formula & symmetry & system & method & computed energy gap [eV] & experiment \\
\hline
Cs$_{4}$Ca$_{2}$Cl$_{4}$IBr$_{3}$ & #38 & +1% uniaxial strain along [010], other dimensions held & hybrid DFT (HSE06) & 5.4 & - \\
TiVMo$_{2}$N$_{2}$ & #38 & - & PBEsol+DMFT & 0.0 & - \\
Ba$_{2}$GeTe$_{3}$ & #164 & - & hybrid DFT (HSE06) & 1.9 & - \\
CoIrPt$_{4}$Al$_{8}$ & #12 & - & optPBE-vdW & 0.0 & - \\
Sc$_{2}$MnNi & #123 & - & PBEsol+SOC & 0.0 & - \\
C2GeSi & R3m & - & mBEEF & 0.0 & - \\
Mn$_{2}$CoSn & #216 & at 15 GPa & DFT (PBEsol) & 0.0 & - \\
Co$_{9}$CuSn$_{2}$ & #164 & - & DFT (PBEsol) & 0.0 & - \\
BClBrI & P21/m & - & PBE0 & 5.3 & - \\
LaIr$_{3}$Ni$_{2}$ & #191 & - & DFT (PBEsol) & 0.0 & - \\
Fe$_{6}$InSb & #123 & +3.6% biaxial strain in the (001) plane & DFT (LDA) & 0.0 & - \\
BaMgAg2V2O8 & P-3 & - & hybrid DFT (HSE06) & 4.4 & - \\
chalcopyrite AgAlSe2 & I-42d & - & hybrid DFT (HSE06) & 2.3 & band gap 2.55 eV \\
Sr$_{2}$CaBr$_{6}$ & #12 & +1.5% uniaxial strain along [001], other dimensions held & DFT (LDA) & 3.9 & - \\
LuIn$_{2}$BiTe$_{4}$ & #10 & - & rSCAN & 0.0 & - \\
NbNi7 & P-6m2 & - & DFT (PBEsol) & 0.0 & - \\
Li$_{6}$UO$_{6}$ & #166 & +2% biaxial strain in the (0001) plane & DSH & 6.5 & - \\
Pu$_{4}$As$_{3}$P & #221 & +0.5% biaxial strain in the (001) plane & optB86b-vdW+SOC & 0.0 & - \\
Ag$_{3}$Ga$_{2}$InSeS$_{5}$ & #1 & - & hybrid DFT (HSE06) & 1.9 & - \\
KAg$_{3}$ZrSe$_{2}$S$_{2}$ & #35 & - & hybrid DFT (HSE06) & 2.2 & - \\
Mg$_{2}$Si & #62 & -0.8% uniaxial strain along [001] & hybrid DFT (HSE06) & 0.0 & unstrained Mg2Si (antifluorite, Fm-3m): band gap 0.77 eV (0 K) \\
LiZrNiIn & #129 & - & SG4 & 0.0 & - \\
TiIr$_{2}$ & #62 & - & optB88-vdW & 0.0 & - \\
TiSe & #187 & on the lattice of ZrSe & HSE12s & 0.0 & - \\